1. CsLuZn3Se5 [R3m]: r2SCAN atomic volume 26.1 Å3/atom
2. Lu₅NaS₈ [C2/m]: r2SCAN enthalpy of formation -2.23 eV/atom
3. Rb₂S₃Si [C2/m]: G₀W₀@r2SCAN, before the exciton computed G0W0 band gap without excitonic effects 5.14 eV
4. AsCsFeSb [I4/mmm]: r2SCAN+rVV10 net spin moment 0.00 μ_B/atom
5. B₇Fe₂ [C2/m]: r2SCAN atomic volume 7.3 Å3/atom
6. CaNi₃ [R-3m]: PBE density 6.13 g/cm3, energy relative to the most stable decomposition products -7 meV/atom, cohesive energy per atom 4.21 eV/atom, D(EF) 0.78 per eV per atom
7. InKO₈S₂ [R-3]: r2SCAN atomic volume 13.7 Å3/atom
8. Gd₂O₇Si₂ [C2/m]: PBE atomic volume 13.8 Å3/atom; vs observed: Gd2O7Si2 (P-1): volume 12.29 Å³/atom (diffraction)